When ordered CdSe0.5Te0.5 (space group P-4m2, #115) (biaxial ε∥ = -0.8%, (001) plane) is calculated with PBEsol, the lowest optical phonon frequency at Γ (imaginary shown as negative) is 34.99 cm-1. When In4YAl3N8 (space group Cm, #8) is calculated with PET-MAD-S 1.6 (machine-learned potential), the lowest optical phonon frequency at Γ (imaginary shown as negative) is 80.02 cm-1. We ran MACE-MPA-0 (machine-learned potential) on TaMoC2 (space group C2/m) and found that its lowest optical phonon frequency at Γ (imaginary shown as negative) is -52.78 cm-1. When Rb6MnO4 (space group P63mc, #186) is calculated with PET-OMat-S (machine-learned potential) (remark: not the ground state), the lowest optical phonon frequency at Γ (imaginary shown as negative) is 31.80 cm-1. We ran Tersoff (force field) on CSi3 (space group P3m1, #156) (+1% [0001] uniaxial strain, lateral dimensions fixed) and found that its lowest optical phonon frequency at Γ (imaginary shown as negative) is 202.8 cm-1. When Ti2ZnSn (space group Pmmm) (at 6 GPa) is calculated with PET-OMat-S (machine-learned potential), the lowest optical phonon frequency at Γ (imaginary shown as negative) is 116.3 cm-1. We ran PBE on TiW (space group Pm-3m, #221) (+1% equibiaxial strain in (001), other strain components zero) and found that its lowest optical phonon frequency at Γ (imaginary shown as negative) is 230.0 cm-1. When ZrNbCN (space group P4/mmm) (-1% uniaxial strain along [001]) is calculated with CHGNet 0.3.0 (machine-learned potential), the lowest optical phonon frequency at Γ (imaginary shown as negative) is 92.55 cm-1. When δ-tungsten mononitride (+3.6% [1-100] uniaxial strain, lateral dimensions fixed) is calculated with PBE, the lowest optical phonon frequency at Γ (imaginary shown as negative) is 398.2 cm-1. When SrSn2As2 (space group R-3m) (-0.8% biaxial strain in the (0001) plane) is calculated with MACE-MPA-0 (machine-learned potential), the lowest optical phonon frequency at Γ (imaginary shown as negative) is 56.79 cm-1. When YHfN2 (space group P4/mmm, #123) is calculated with PET-OMat-S (machine-learned potential), the lowest optical phonon frequency at Γ (imaginary shown as negative) is 169.8 cm-1. We ran SevenNet-l3i5 (machine-learned potential) on Na3NbO8 (space group I-42m, #121) and found that its lowest optical phonon frequency at Γ (imaginary shown as negative) is -51.03 cm-1. When TiMo2 (space group P-3m1, #164) is calculated with PBE, the lowest optical phonon frequency at Γ (imaginary shown as negative) is 188.8 cm-1. We ran LDA on 2H-tungsten(IV) selenide (biaxial ε∥ = -0.5%, (0001) plane) and found that its lowest optical phonon frequency at Γ (imaginary shown as negative) is 24.89 cm-1, its average high-frequency dielectric constant is 12.88 and its n_avg (long-wavelength limit, mean over directions) is 3.589. When unstrained WSe2 (P63/mmc) is measured, the refractive index is 4.5. When LuNi2Si2 (space group I4/mmm) (-3% biaxial strain in the (001) plane, other dimensions held) is calculated with r²SCAN, the lowest optical phonon frequency at Γ (imaginary shown as negative) is 162.3 cm-1. When Sr2Sc2CAs2 (space group P-6m2, #187) is calculated with SevenNet-l3i5 (machine-learned potential), the lowest optical phonon frequency at Γ (imaginary shown as negative) is 53.37 cm-1. We ran PBEsol on ordered In0.25Sc0.5Al0.25N (space group P-4m2, #115) (biaxial ε∥ = +0.75%, (001) plane) and found that its lowest optical phonon frequency at Γ (imaginary shown as negative) is 104.9 cm-1, its average high-frequency dielectric constant is 6.524 and its n_avg (long-wavelength limit, mean over directions) is 2.554. When CoPdNi2Ge4 (space group Pm, #6) is calculated with MACE-MPA-0 (machine-learned potential), the lowest optical phonon frequency at Γ (imaginary shown as negative) is 94.56 cm-1. When a 2D sheet of zirconium chloronitride is calculated with SevenNet-0 (machine-learned potential), the lowest optical phonon frequency at Γ (imaginary shown as negative) is 99.85 cm-1. When ordered Si0.5Ge0.5 (space group P-6m2, #187) (+1.6% [11-20] uniaxial strain, lateral dimensions fixed) is calculated with GFN1-xTB (tight binding), the lowest optical phonon frequency at Γ (imaginary shown as negative) is 48.14 cm-1. We ran rVV10 on GeSc4Te7 (space group P-3m1) and found that its lowest optical phonon frequency at Γ (imaginary shown as negative) is 16.22 cm-1. We ran PBE on 2H-carborundum (initial structure: wurtzite) and found that its lowest optical phonon frequency at Γ (imaginary shown as negative) is 257.2 cm-1, its average high-frequency dielectric constant is 7.078, its n_avg (long-wavelength limit, mean over directions) is 2.660 and its Δn (ne − no) is 0.069. As measured, it has an electronic permittivity of 6.84 (along c, long-wavelength limit of Cauchy fit to measured indices) and a refractive index of 2.6686 (2H, at 500 nm). As measured, SiC (6-layer polytype, P63mc) has a size of the birefringence of 0.043 (at 589 nm, Thibault's sodium-light value). When HfZr2TiO8 (space group C222) (-1.6% uniaxial strain along [001]) is calculated with PBEsol, the lowest optical phonon frequency at Γ (imaginary shown as negative) is 86.76 cm-1. When SiSn (space group C2/c) (+0.5% biaxial strain in the (001) plane) is calculated with MACE-MPA-0 (machine-learned potential), the lowest optical phonon frequency at Γ (imaginary shown as negative) is 60.98 cm-1.